Crystal; Symmetry; Case; Theory; Remark; Result; expt.
InGaAl2P4; I-42m; (100) surface, 11.1 Å film; HSE12; -; theoretical smallest valence-to-conduction band gap at the same k-point 2.234 eV; -
Ge2Sb2Se5; P-3m1; sheet, 1 layer; r2SCAN+rVV10; -; theoretical smallest valence-to-conduction band gap at the same k-point 0.767 eV; -
Ba2GeNAs; P21/m; (010) surface, 10.4 Å film; HSE; -; theoretical smallest valence-to-conduction band gap at the same k-point 0.702 eV; -
La2NiTiO6 (lanthanum nickel titanium oxide); P21/c, #14; (010) slab, slab thickness = 11.1 Å; optPBE-vdW; doubtful; theoretical smallest valence-to-conduction band gap at the same k-point 0.801 eV; -
SnZnSSe; P3m1, #156; two-dimensional structure, thickness of 2 layers; HSE; -; "theoretical smallest valence-to-conduction band gap at the same k-point 2.073 eV; hole conductivity effective mass (directional harmonic mean) 2.109 m_e"; -
RbCuO2 (rubidium copper oxide); Cmcm, #63; -; HSE; -; theoretical smallest valence-to-conduction band gap at the same k-point 3.455 eV; -
Cd2HgTe3 (cadmium mercury telluride); Cmc21, #36; (110) slab, slab thickness = 13.8 Å; DFT-LDA; -; theoretical smallest valence-to-conduction band gap at the same k-point 0.854 eV; -
Cs2SrZn2Se4 (cesium strontium zinc selenide); C2/m, #12; (010) slab, slab thickness = 8.5 Å; r²SCAN; -; theoretical smallest valence-to-conduction band gap at the same k-point 1.865 eV; -
PdZnF6; R-3; -; GGA-PBEsol; -; theoretical smallest valence-to-conduction band gap at the same k-point 1.651 eV; -
Ag2CdSiS3Se (010) surface; Cm, #8; slab thickness = 15.7 Å; MS0; -; theoretical smallest valence-to-conduction band gap at the same k-point 1.678 eV; -
GaSF; Pnnm, #58; two-dimensional structure, thickness of 2 layers; rVV10; -; theoretical smallest valence-to-conduction band gap at the same k-point 3.194 eV; -
K4InBr5 (potassium indium bromide); I4/m, #87; (001) slab, slab thickness = 6.5 Å; HISS; -; theoretical smallest valence-to-conduction band gap at the same k-point 4.875 eV; -
W2SnS5Te; Cm, #8; -; r2SCAN+rVV10; -; theoretical smallest valence-to-conduction band gap at the same k-point 0.803 eV; -
In2AlPAs2 (100) surface; I-4m2, #119; slab thickness = 6.2 Å; SCAN+rVV10; -; theoretical smallest valence-to-conduction band gap at the same k-point 1.044 eV; -
HgZnS2; Cm; (010) surface, 3.9 Å film; GGA-PBEsol; -; theoretical smallest valence-to-conduction band gap at the same k-point 1.793 eV; -
RbGaSbH (11-20) surface; P3m1, #156; slab thickness = 10.9 Å; r²SCAN; -; theoretical smallest valence-to-conduction band gap at the same k-point 1.937 eV; -
Y2Se3; C2/c; (010) surface, 6.0 Å film; GW (G₀W₀@PBE); -; theoretical smallest valence-to-conduction band gap at the same k-point 3.852 eV; -
YAuO; P4/nmm; (100) surface, 9.5 Å film; HISS+SOC; -; theoretical smallest valence-to-conduction band gap at the same k-point 0.262 eV; -
MgZn3SeTe3; Cm; (010) surface, 8.5 Å film; BEEF-vdW; -; theoretical smallest valence-to-conduction band gap at the same k-point 1.984 eV; -
InGaSeTe; P3m1, #156; two-dimensional structure, 1 monolayer; r2SCAN+D3(BJ); -; theoretical smallest valence-to-conduction band gap at the same k-point 0.828 eV; -
AgBiSF2; Cmcm, #63; -; HSE; -; theoretical smallest valence-to-conduction band gap at the same k-point 3.820 eV; -
ZnAlSbTe; R3m; (11-20) surface, 4.3 Å film; HSE12; -; theoretical smallest valence-to-conduction band gap at the same k-point 2.900 eV; -
MgSnAt4; C2/m, #12; two-dimensional structure, thickness of 2 layers; HISS+SOC; -; theoretical smallest valence-to-conduction band gap at the same k-point 2.037 eV; -
strontium tellurate; -; (100) thin film, t ≈ 8 Å, outermost O atoms replaced with S; HISS; -; theoretical smallest valence-to-conduction band gap at the same k-point 0.441 eV; -
LaAuS2; Pmma; -; HISS; -; "theoretical smallest valence-to-conduction band gap at the same k-point 1.541 eV; hole conductivity effective mass (directional harmonic mean) 0.465 m_e"; -
LaAgAsF; -; (100) thin film, thickness: approx. 8 Å, indexing: ordered cell; HISS; -; theoretical smallest valence-to-conduction band gap at the same k-point 0.452 eV; -
SrUO4; R-3m; (11-20) surface, 7.8 Å film; HISS; -; theoretical smallest valence-to-conduction band gap at the same k-point 4.360 eV; -
MgBi2F12 (magnesium bismuth fluoride); P-1, #2; -; HSE06+D3; -; theoretical smallest valence-to-conduction band gap at the same k-point 4.777 eV; -
scheelite-type yttrium vanadate (101) surface; -; slab thickness = 13.7 Å; HSE; -; theoretical smallest valence-to-conduction band gap at the same k-point 4.703 eV; bulk YVO4 (zircon, I41/amd): band gap = 3.8 eV (single crystal, optical absorption and reflectance)
Pb2PdCl6 (lead palladium chloride); P21/c, #14; -; r2SCAN+rVV10; -; theoretical smallest valence-to-conduction band gap at the same k-point 1.867 eV; -
orthorhombic lithium indium disulfide; -; -; HSE; -; theoretical smallest valence-to-conduction band gap at the same k-point 3.344 eV; band gap = 3.59 eV (298 K)
Ge3AsP2; C2/m, #12; two-dimensional structure, thickness of 2 layers; sX-LDA; -; theoretical smallest valence-to-conduction band gap at the same k-point 1.485 eV; -